Task: estimate the PBEsol result for TiSn<sub>2</sub>SiO<sub>8</sub> (P3m1) (at 4 GPa).
Answer: a-axis lattice constant 5.794 Å, unit-cell parameter c 9.665 Å, crystallographic density D<sub>x</sub> 2.609 g/cm^3, average nearest-neighbor distance ⟨d<sub>NN</sub>⟩ 1.717 Å, d<sub>min</sub>(Ti–first shell) 1.755 Å and maximum first-shell Ti–neighbour separation r<sub>max</sub> 1.782 Å

Q: What does PET-OMat-S (machine-learned potential) give for SrCoNO<sub>2</sub> (P4/mmm)?
A: The Voigt–Reuss–Hill shear modulus is 45.57 GPa, the polycrystalline Young's modulus (Hill) is 120.2 GPa, the elastic tensor component C<sub>11</sub> is 158.7 GPa, the elastic tensor component C<sub>12</sub> is 86.15 GPa, the elastic tensor component C<sub>13</sub> is 80.92 GPa and the elastic tensor component C<sub>33</sub> is 182.2 GPa.

Task: estimate the r2SCAN result for HfTiGe<sub>2</sub>Si<sub>2</sub> (C2).
Answer: a-axis lattice constant 5.018 Å, unit-cell edge length b 8.609 Å, unit-cell parameter c 5.074 Å, crystallographic density D<sub>x</sub> 7.451 g/cm^3, average nearest-neighbor distance ⟨d<sub>NN</sub>⟩ 2.624 Å and β (conventional cell) 119.6 degrees

Task: estimate the HSE06@PBE result for CdI2-type HfS<sub>2</sub>.
Answer: computed energy band gap 1.71 eV
Measurements on it find a band gap of 2.02 eV (300 K, transmittance and thermoreflectance).

Q: What does PBE give for GaAl<sub>7</sub>N<sub>8</sub> (P3m1) (-0.75% biaxial strain in the (0001) plane)?
A: The average electron effective mass is 0.31 mₑ.

Q: What does PBEsol give for ZrMoSe<sub>2</sub>Te<sub>2</sub> (Cm) (remark: doubtful: it includes the strain energy of another functional's geometry)?
A: The enthalpy of formation is -0.68 eV atom⁻¹.

Q: What does PET-OMAD-S (machine-learned potential) give for HfNb<sub>2</sub>C<sub>3</sub> (C2/m) (C2/m order with 39% unlike pairs)?
A: The energy measured from that of the C2/m ordering with an unlike-pair fraction of 44% is 4.534 meV per atom.

Q: What does PBEsol give for CdZnO2 (Cm) (-2% biaxial strain in the (001) plane)?
A: The a-axis lattice constant is 17.21 Å, the unit-cell edge length b is 3.293 Å, the unit-cell parameter c is 6.086 Å, the crystallographic density D<sub>x</sub> is 6.347 g/cm^3, the average nearest-neighbor distance ⟨d<sub>NN</sub>⟩ is 2.019 Å and the d<sub>min</sub>(Zn–first shell) is 1.952 Å.

Q: What does PET-MAD-S 1.6 (machine-learned potential) give for PbB<sub>2</sub>CGe (Ima2) (at 9 GPa)?
A: The atomic volume is 14.4 Å3/atom.

Q: What does HSE06 give for Pb<sub>3</sub>HfTi<sub>2</sub>O<sub>9</sub> (P4/mmm)?
A: The computed energy band gap is 2.90 eV.

Task: estimate the EAM (force field) result for TiMoCo<sub>6</sub> (P4/mmm).
Answer: elastic tensor component C<sub>44</sub> 94.51 GPa, isotropic Poisson ratio (VRH) 0.360, aggregate compressional wave velocity V<sub>P</sub> 5.099 km/s, v<sub>t</sub> (polycrystal) 2.387 km/s and θ<sub>D</sub>^el 345.0 K

Task: estimate the MACE-MPA-0 (machine-learned potential) result for SnSi<sub>4</sub>Ge<sub>5</sub> (R3m) (+2% biaxial strain in the (0001) plane).
Answer: atomic volume 23.7 Å3/atom

Q: What does PW91 give for Sb2GaAs3 (P3m1) (remark: doubtful: it includes the strain energy of another functional's geometry)?
A: The enthalpy of formation is 0.04 eV atom⁻¹.

Q: What does PBEsol give for A15 Ti<sub>3</sub>Au (+1% biaxial strain in the (001) plane)?
A: The atomic volume is 16.2 Å3/atom.
As measured, unstrained Ti3Au (Pm-3n) has a volume of 16.54 Å³/atom (diffraction).

Task: estimate the PBEsol result for Al<sub>2</sub>PAs (R3m) (+3.6% biaxial strain in the (0001) plane).
Answer: computed direct band gap 1.454 eV

Task: estimate the PBEsol result for Sn<sub>2</sub>ScTaO<sub>6</sub> (P4/mmm).
Answer: enthalpy of formation -2.32 eV atom⁻¹